| compound | space group | measured | functional | remark | result |
|---|---|---|---|---|---|
| hexagonal Li₃P | P6₃/mmc | - | PBE | - | Voigt–Reuss–Hill shear modulus 34.64 GPa; isotropic Young's modulus in the Voigt–Reuss–Hill (VRH) scheme 80.93 GPa; elastic stiffness coefficient c11 99.99 GPa; elastic stiffness coefficient c12 22.51 GPa; elastic stiffness coefficient c13 4.18 GPa |
| MgCdSSe | P3m1 | - | MACE-MPA-0 (machine-learned potential) | - | Voigt–Reuss–Hill shear modulus 15.09 GPa; isotropic Young's modulus in the Voigt–Reuss–Hill (VRH) scheme 40.76 GPa; elastic stiffness coefficient c11 66.86 GPa; elastic stiffness coefficient c12 40.76 GPa; elastic stiffness coefficient c13 29.56 GPa; elastic stiffness coefficient c33 76.35 GPa |
| SbB₃O₆ | C2 | - | SevenNet-l3i5 (machine-learned potential) | - | Voigt–Reuss–Hill shear modulus 30.21 GPa; isotropic Young's modulus in the Voigt–Reuss–Hill (VRH) scheme 75.30 GPa; Poisson's ratio (Hill) 0.246; longitudinal wave velocity of the polycrystalline aggregate 5.042 km/s; transverse elastic wave velocity in the polycrystal 2.926 km/s; Debye temperature from elastic constants 424.9 K |
| tin lead silicide (Sn₂PbSi) | R3m | - | PET-OMAD-S (machine-learned potential) | - | Voigt–Reuss–Hill shear modulus 18.63 GPa; isotropic Young's modulus in the Voigt–Reuss–Hill (VRH) scheme 48.66 GPa; elastic stiffness coefficient c11 68.90 GPa; elastic stiffness coefficient c12 28.61 GPa; elastic stiffness coefficient c13 26.28 GPa; elastic stiffness coefficient c33 76.36 GPa |
| manganese iron nickel germanide (MnFe₂NiGe₂) | P3m1 | - | MACE-MPA-0 (machine-learned potential) | - | Voigt–Reuss–Hill shear modulus 53.54 GPa; isotropic Young's modulus in the Voigt–Reuss–Hill (VRH) scheme 141.1 GPa; elastic stiffness coefficient c11 240.2 GPa; elastic stiffness coefficient c12 107.2 GPa; elastic stiffness coefficient c13 61.31 GPa; elastic stiffness coefficient c33 229.4 GPa |
| double perovskite GdBa₂SbO₆ | - | - | MACE-MPA-0+D3(BJ) (machine-learned potential) | - | Voigt–Reuss–Hill shear modulus 74.32 GPa; isotropic Young's modulus in the Voigt–Reuss–Hill (VRH) scheme 186.7 GPa; elastic stiffness coefficient c11 259.1 GPa; elastic stiffness coefficient c12 61.83 GPa; elastic stiffness coefficient c44 61.41 GPa; Poisson's ratio (Hill) 0.256 |
| gamma-Si₃N₄ | Fd3̄m | shear modulus = 247.5 GPa (cubic spinel (gamma), ceramic, Brillouin scattering), Young's modulus = 583.8 GPa (cubic spinel (gamma), ceramic, Brillouin scattering) | PET-OMAD-S (machine-learned potential) | - | Voigt–Reuss–Hill shear modulus 246.3 GPa; isotropic Young's modulus in the Voigt–Reuss–Hill (VRH) scheme 584.8 GPa; ΔE (vs. P63/m phase) 73.49 meV per atom |
| indium gallium aluminum sulfide (In₂GaAlS₆) | R3 | - | MACE-MPA-0 (machine-learned potential) | - | Voigt–Reuss–Hill shear modulus 24.78 GPa; isotropic Young's modulus in the Voigt–Reuss–Hill (VRH) scheme 67.35 GPa; elastic stiffness coefficient c11 124.7 GPa; elastic stiffness coefficient c12 73.22 GPa; elastic stiffness coefficient c13 49.11 GPa; elastic stiffness coefficient c33 126.2 GPa |
| Zn4Se3Te | Cm | - | SevenNet-0 (machine-learned potential) | - | Voigt–Reuss–Hill shear modulus 18.66 GPa; isotropic Young's modulus in the Voigt–Reuss–Hill (VRH) scheme 50.05 GPa |
| MnNbO4 | Cmmm | - | MACE-MPA-0 (machine-learned potential) | not the ground state | Voigt–Reuss–Hill shear modulus 66.15 GPa; isotropic Young's modulus in the Voigt–Reuss–Hill (VRH) scheme 174.0 GPa; Poisson's ratio (Hill) 0.316; longitudinal wave velocity of the polycrystalline aggregate 7.057 km/s; transverse elastic wave velocity in the polycrystal 3.664 km/s; Debye temperature from elastic constants 534.8 K |
| ordered OsGe₀.₂₅Si₀.₇₅ | R3 | - | SevenNet-l3i5 (machine-learned potential) | - | Voigt–Reuss–Hill shear modulus 59.12 GPa; isotropic Young's modulus in the Voigt–Reuss–Hill (VRH) scheme 158.2 GPa; elastic stiffness coefficient c11 271.1 GPa; elastic stiffness coefficient c12 118.0 GPa; elastic stiffness coefficient c13 104.9 GPa; elastic stiffness coefficient c33 267.3 GPa |
| lead germanide (PbGe₁₁) | P3m1 | - | PET-MAD-S 1.6 (machine-learned potential) | - | Voigt–Reuss–Hill shear modulus 31.94 GPa; isotropic Young's modulus in the Voigt–Reuss–Hill (VRH) scheme 80.36 GPa; elastic stiffness coefficient c11 99.91 GPa; elastic stiffness coefficient c12 34.53 GPa; elastic stiffness coefficient c13 27.05 GPa; elastic stiffness coefficient c33 121.4 GPa |
| Mg-Pb compound Mg₂Pb | Fm3̄m | shear modulus = 28.4 GPa (Voigt average from measured stiffnesses), Young's modulus = 68.2 GPa, C11 = 71.7 GPa, C12 = 22.1 GPa, C44 = 30.9 GPa, Poisson's ratio = 0.21 | PBEsol | - | Voigt–Reuss–Hill shear modulus 22.57 GPa; isotropic Young's modulus in the Voigt–Reuss–Hill (VRH) scheme 56.70 GPa; elastic stiffness coefficient c11 64.80 GPa; elastic stiffness coefficient c12 25.65 GPa; elastic stiffness coefficient c44 24.83 GPa; Poisson's ratio (Hill) 0.256 |
| Ba₃BPO₃ | P6₃/mmc | - | SevenNet-0 (machine-learned potential) | - | Voigt–Reuss–Hill shear modulus 23.40 GPa; isotropic Young's modulus in the Voigt–Reuss–Hill (VRH) scheme 59.96 GPa; elastic stiffness coefficient c11 90.69 GPa; elastic stiffness coefficient c12 34.47 GPa; elastic stiffness coefficient c13 26.31 GPa; elastic stiffness coefficient c33 63.77 GPa |
| Ga4Te2SeS | P3m1 | - | MACE-MPA-0+D3(BJ) (machine-learned potential) | - | Voigt–Reuss–Hill shear modulus 17.38 GPa; isotropic Young's modulus in the Voigt–Reuss–Hill (VRH) scheme 43.95 GPa; elastic stiffness coefficient c11 71.18 GPa; elastic stiffness coefficient c12 22.57 GPa; elastic stiffness coefficient c13 15.59 GPa; elastic stiffness coefficient c33 41.49 GPa |
| Na2AgSn | P63/mmc | - | MACE-MPA-0 (machine-learned potential) | - | Voigt–Reuss–Hill shear modulus 11.86 GPa; isotropic Young's modulus in the Voigt–Reuss–Hill (VRH) scheme 31.27 GPa; elastic stiffness coefficient c11 49.50 GPa; elastic stiffness coefficient c12 30.16 GPa; elastic stiffness coefficient c13 14.92 GPa; elastic stiffness coefficient c33 42.96 GPa |
| tungsten molybdenum oxide (WMoO₅) | Amm2 | - | PET-OMat-S (machine-learned potential) | - | Voigt–Reuss–Hill shear modulus 76.86 GPa; isotropic Young's modulus in the Voigt–Reuss–Hill (VRH) scheme 201.2 GPa |
| TeMoO₆ | P4mm | - | SevenNet-l3i5 (machine-learned potential) | - | Voigt–Reuss–Hill shear modulus 100.0 GPa; isotropic Young's modulus in the Voigt–Reuss–Hill (VRH) scheme 243.8 GPa; elastic stiffness coefficient c11 292.9 GPa; elastic stiffness coefficient c12 166.3 GPa; elastic stiffness coefficient c13 20.00 GPa; elastic stiffness coefficient c33 315.5 GPa |
| zinc-blende CdTe | F-43m | shear modulus = 14.2 GPa, Young's modulus = 37.3 GPa, Poisson's ratio = 0.41 (zincblende), longitudinal speed of sound = 3.4 km/s (zincblende, 300 K), transverse speed of sound = 1.7 km/s (zincblende, 300 K) | PET-MAD-S 1.6 (machine-learned potential) | - | Voigt–Reuss–Hill shear modulus 9.21 GPa; isotropic Young's modulus in the Voigt–Reuss–Hill (VRH) scheme 25.51 GPa; energy difference ΔE with respect to the wurtzite phase -2.44 meV per atom; Poisson's ratio (Hill) 0.385; longitudinal wave velocity of the polycrystalline aggregate 2.949 km/s; transverse elastic wave velocity in the polycrystal 1.276 km/s |
| trigonal Te | - | shear modulus = 16 GPa (trigonal), Young's modulus = 41 GPa, C11 = 32.8 GPa (trigonal, adiabatic), C12 = 9 GPa (single crystal, 293 K, ultrasonic), C13 = 25.7 GPa (trigonal, single crystal, 298 K), C33 = 71.7 GPa (single crystal) | PET-OMat-S (machine-learned potential) | doubtful: it relaxed to a cell whose proportions differ from the given one's by over 8% | Voigt–Reuss–Hill shear modulus 11.66 GPa; isotropic Young's modulus in the Voigt–Reuss–Hill (VRH) scheme 30.11 GPa; elastic stiffness coefficient c11 32.11 GPa; elastic stiffness coefficient c12 14.74 GPa; elastic stiffness coefficient c13 20.39 GPa; elastic stiffness coefficient c33 48.65 GPa |
| half-Heusler FeTiSb | - | - | SevenNet-0 (machine-learned potential) | - | Voigt–Reuss–Hill shear modulus 48.89 GPa; isotropic Young's modulus in the Voigt–Reuss–Hill (VRH) scheme 130.4 GPa; elastic stiffness coefficient c11 207.9 GPa; elastic stiffness coefficient c12 92.33 GPa; elastic stiffness coefficient c44 43.72 GPa; Poisson's ratio (Hill) 0.334 |
| ordered ZnS₀.₈Se₀.₂ | R3m | - | Stillinger-Weber (force field) | - | Voigt–Reuss–Hill shear modulus 27.09 GPa; isotropic Young's modulus in the Voigt–Reuss–Hill (VRH) scheme 73.29 GPa; elastic stiffness coefficient c11 117.8 GPa; elastic stiffness coefficient c12 63.80 GPa; elastic stiffness coefficient c13 63.38 GPa; elastic stiffness coefficient c33 130.0 GPa |
| AlBP₂ | R3m | - | r2SCAN | - | Voigt–Reuss–Hill shear modulus 78.49 GPa; isotropic Young's modulus in the Voigt–Reuss–Hill (VRH) scheme 190.3 GPa; elastic stiffness coefficient c11 206.3 GPa; elastic stiffness coefficient c12 48.45 GPa; elastic stiffness coefficient c13 50.48 GPa |
| cubic MgRbF₃ | - | - | PET-MAD-S 1.6 (machine-learned potential) | - | Voigt–Reuss–Hill shear modulus 50.08 GPa; isotropic Young's modulus in the Voigt–Reuss–Hill (VRH) scheme 121.9 GPa; elastic stiffness coefficient c11 131.6 GPa; elastic stiffness coefficient c12 41.80 GPa; elastic stiffness coefficient c44 53.85 GPa; Poisson's ratio (Hill) 0.217 |
| Mg-Y-Ni-Cd compound MgY₂NiCd | Cmmm | - | PET-OMat-S (machine-learned potential) | - | Voigt–Reuss–Hill shear modulus 24.82 GPa; isotropic Young's modulus in the Voigt–Reuss–Hill (VRH) scheme 64.92 GPa; Poisson's ratio (Hill) 0.308; longitudinal wave velocity of the polycrystalline aggregate 4.111 km/s; transverse elastic wave velocity in the polycrystal 2.166 km/s; Debye temperature from elastic constants 252.0 K |
| YIn4N5 | I4/mmm | - | PET-OMat-S (machine-learned potential) | - | Voigt–Reuss–Hill shear modulus 94.18 GPa; isotropic Young's modulus in the Voigt–Reuss–Hill (VRH) scheme 235.3 GPa; elastic stiffness coefficient c11 286.8 GPa; elastic stiffness coefficient c12 57.07 GPa; elastic stiffness coefficient c13 115.3 GPa; elastic stiffness coefficient c33 260.2 GPa |
| strontium lead titanium oxide (SrPbTi₂O₆) | Pmm2 | - | MACE-MPA-0 (machine-learned potential) | - | Voigt–Reuss–Hill shear modulus 37.24 GPa; isotropic Young's modulus in the Voigt–Reuss–Hill (VRH) scheme 91.52 GPa; Poisson's ratio (Hill) 0.229; longitudinal wave velocity of the polycrystalline aggregate 4.293 km/s; transverse elastic wave velocity in the polycrystal 2.546 km/s; Debye temperature from elastic constants 347.8 K |
| Al2AsSb | P3m1 | - | PBEsol | - | Voigt–Reuss–Hill shear modulus 31.95 GPa; isotropic Young's modulus in the Voigt–Reuss–Hill (VRH) scheme 81.54 GPa; elastic stiffness coefficient c11 107.0 GPa; elastic stiffness coefficient c12 41.23 GPa; elastic stiffness coefficient c13 30.99 GPa |
| Nb₂GaAsS₄ | P3̄m1 | - | PET-OMat-S (machine-learned potential) | - | Voigt–Reuss–Hill shear modulus 15.31 GPa; isotropic Young's modulus in the Voigt–Reuss–Hill (VRH) scheme 42.87 GPa; elastic stiffness coefficient c11 129.9 GPa; elastic stiffness coefficient c12 54.47 GPa; elastic stiffness coefficient c13 28.16 GPa; elastic stiffness coefficient c33 161.5 GPa |
| PtLiO₆Cl | P312 | - | PET-OMAD-S (machine-learned potential) | - | Voigt–Reuss–Hill shear modulus 28.08 GPa; isotropic Young's modulus in the Voigt–Reuss–Hill (VRH) scheme 75.49 GPa; elastic stiffness coefficient c11 271.5 GPa; elastic stiffness coefficient c12 125.6 GPa; elastic stiffness coefficient c13 19.36 GPa; elastic stiffness coefficient c33 67.23 GPa |
| B4N3P | P-43m | - | PET-OMAD-S (machine-learned potential) | - | Voigt–Reuss–Hill shear modulus 238.5 GPa; isotropic Young's modulus in the Voigt–Reuss–Hill (VRH) scheme 557.2 GPa; elastic stiffness coefficient c11 533.0 GPa; elastic stiffness coefficient c12 153.6 GPa; elastic stiffness coefficient c44 277.9 GPa; Poisson's ratio (Hill) 0.168 |
| bismuth ruthenium vanadium oxide (BiRuV₂O₆) | R3 | - | PET-OMat-S (machine-learned potential) | not the ground state | Voigt–Reuss–Hill shear modulus 38.96 GPa; isotropic Young's modulus in the Voigt–Reuss–Hill (VRH) scheme 107.9 GPa; elastic stiffness coefficient c11 228.7 GPa; elastic stiffness coefficient c12 156.1 GPa; elastic stiffness coefficient c13 130.0 GPa; elastic stiffness coefficient c33 161.5 GPa |